We ran r²SCAN on platinum dibismuthide (Fm-3m) and found that its ρ(300 K) is 11.8 μΩ cm. Experiment gives PtBi2 (Pa-3) a resistivity of 40 μΩ cm (single crystal, 300 K, dc transport in the).
We ran GGA-PBEsol on Ca2Pd3Zn (R-3m) and found that its ρ(300 K) is 9.6 μΩ cm.